Simulation summary

With PBEsol, harmonic, we obtain for cubic rubidium copper rhodium chloride (Rb₂CuRhCl₆) (Fm-3m) a PBEsol frequency of the lowest zone-center optical mode (imaginary given as negative) of 28 cm⁻¹, a PBEsol maximum zone-center phonon frequency without the nonanalytic term of 310 cm⁻¹, a min ω_ph(q) over cell-doubling q (PBEsol, < 0 if imaginary) of 34 cm⁻¹, a most negative phonon frequency (PBEsol, 0 if no imaginary modes) of 0 cm⁻¹, a highest phonon frequency calculated with PBEsol of 319 cm⁻¹ and an average phonon frequency (PBEsol) of 129 cm⁻¹. Calculations on orthorhombic calcium europium telluride (CaEuTe₂) (Pnma) with DFT (PBE) yield a ΔE_f of -1.65 eV/atom. With DD-r2SCANH with spin-orbit coupling, we obtain for tetragonal copper zinc aluminum selenide (CuZn₂AlSe₄) (I-42m) a calculated band gap of 2.46 eV. Calculations on monoclinic LaBi(BO₃)₂ (Pc) with DFT (PBE) yield a ΔE_f of -2.44 eV/atom. Calculations on ZrRh3B (Pm-3m) with r2SCAN meta-GGA yield a density ρ of 9.82 g/cm³, a decomposition energy (negative if stable) of 36 meV/atom, an E_coh of 6.44 eV/atom and a N(E_F) of 0.02 per eV per atom. Calculations on tetragonal Cs₂ZnSiO₄ (I-4) with r2SCANh yield a total magnetic moment per atom of 0.00 μB per atom. With r2SCAN meta-GGA, we obtain for cubic Laves phase NaAu₂ a density ρ of 11.46 g/cm³, a decomposition energy (negative if stable) of -76 meV/atom, an E_coh of 3.03 eV/atom and a N(E_F) of 0.25 per eV per atom. Calculations on trigonal barium phosphide (Ba₃P₁₄) (P-3m1) with HSE06 hybrid DFT yield a calculated direct band gap of 1.76 eV. Calculations on tetragonal magnesium iron oxide (MgFeO₂) (I4₁/amd) with PBE+U yield a ΔE_f of -2.21 eV/atom. With r2SCAN meta-GGA, we obtain for cubic manganese zinc carbide (Mn₃ZnC) (Pm-3m) a volume per atom of 12.5 Å³/atom. Calculations on trigonal lithium protactinium copper phosphide (LiPaCu₂P₂) (P-3m1) with r2SCAN meta-GGA yield a density ρ of 7.77 g/cm³, a decomposition energy (negative if stable) of 57 meV/atom, an E_coh of 4.47 eV/atom and a N(E_F) of 0.23 per eV per atom. Calculations on cubic sodium indium aluminum fluoride (NaIn₂AlF₆) (Fm-3m) with r2SCAN meta-GGA yield a density ρ of 4.57 g/cm³, a decomposition energy (negative if stable) of 47 meV/atom and an E_coh of 4.34 eV/atom. Calculations on orthorhombic magnesium vanadium nitride (Mg₂VN₃) (Cmc2₁) with r2SCAN meta-GGA yield a volume per atom of 12.0 Å³/atom. With HSE06 hybrid DFT, we obtain for orthorhombic barium gallium telluride (BaGa₂Te₄) (Cccm) a calculated direct band gap of 1.34 eV. Calculations on half-Heusler HfRhSb (F-43m) with rev-vdW-DF2 yield a ΔE_f of -0.91 eV/atom. With r2SCAN meta-GGA, we obtain for L12-ordered CoNi₃ a density ρ of 9.20 g/cm³, a decomposition energy (negative if stable) of 26 meV/atom, an E_coh of 4.66 eV/atom and a N(E_F) of 1.11 per eV per atom. Calculations on BaB3C3 (Pm-3n) with DFT (PBE) yield a bulk modulus K of 215 GPa. With HSE06 hybrid DFT, we obtain for orthorhombic calcium yttrium copper sulfide (CaYCuS₃) (Cmcm) a calculated band gap of 2.08 eV. Calculations on cubic Cs₂SiF₆ (cesium hexafluorosilicate) (Fm-3m) with HSE06 hybrid DFT yield a total magnetic moment per atom of 0.00 μB per atom. With r2SCAN+U, we obtain for elpasolite Rb₂NaNiF₆ a largest site-resolved magnetic moment of 2.23 μB and a magnetisation μ_0M of 0.24 T. With r2SCAN meta-GGA, we obtain for tetragonal praseodymium bismuth telluride (PrBiTe) (P4/nmm) a volume per atom of 32.2 Å³/atom. Calculations on tetrataenite (FeNi) (pair: Fe Ni) with PET-OMATPES scaled to r2SCAN, in a cluster expansion on structures that the potential relaxed and DFT didn't yield an order–disorder T_c (MLIP cluster expansion, rescaled to DFT) of 1070 K, a DFT-scaled temperature for complete loss of chemical long-range order from an MLIP cluster expansion (CE) of 1120 K, a degree of antisite disorder at T = 1000 K from an ML-potential cluster expansion rescaled to DFT of 12.2 % and an E_ord (MLIP-CE, scaled to DFT) of 65 meV/atom. Calculations on orthorhombic BiFeO₃ (bismuth ferrite) (Pmc2₁) with r2SCAN+U yield a volume per atom of 13.3 Å³/atom. Experimentally, BiFeO3 (R3c) has a volume of 12.46 Å³/atom (298 K, diffraction). With r2SCAN+D4, we obtain for monoclinic S₃O₄F₆ (C2) a total magnetic moment per atom of 0.00 μB per atom. With r2SCAN+U+rVV10, we obtain for hexagonal radium chromium tungsten oxide (Ra₂CrWO₆) (P-6m2) a largest site-resolved magnetic moment of 2.34 μB, a magnetisation μ_0M of 0.00 T and an energy advantage of parallel spin alignment over the best alternative arrangement of -58 meV per magnetic atom. Calculations on hexagonal gadolinium zirconium boride (GdZr₂B₆) (P6/mmm) with r2SCAN meta-GGA yield a bulk modulus K of 211 GPa. Calculations on cubic intermetallic Fe₂TaIn (Fm-3m) with r2SCAN meta-GGA yield a density ρ of 11.27 g/cm³, a decomposition energy (negative if stable) of 99 meV/atom, an E_coh of 4.88 eV/atom and a N(E_F) of 0.36 per eV per atom. With r2SCAN+U, we obtain for triclinic LaCoO₃ (lanthanum cobaltite) (P-1) a density ρ of 7.12 g/cm³. In experiments on LaCoO3 (perovskite, R-3c), the density is 7.3 g/cm³ (from unit-cell volume). Calculations on NaCl-type dysprosium monosulfide with r2SCAN+rVV10 yield a volume per atom of 20.7 Å³/atom. With r2SCAN meta-GGA, we obtain for orthorhombic vanadium cobalt boride (VCoB₂) (Pnma) a shear modulus of elasticity of 163 GPa and a modulus of elasticity in tension of 411 GPa. With DFT (PBE), we obtain for Ir2ZrGa (I4/mmm) a bulk modulus K of 209 GPa. Calculations on monoclinic manganese iron gallium nitride (Mn₂Fe₂GaN₅) (C2) with r2SCAN meta-GGA (remark: the magnetic order is undecided) yield a largest site-resolved magnetic moment of 3.14 μB, a magnetisation μ_0M of 0.00 T and a spin polarization ratio at the Fermi energy (absolute value) of 0.0 %.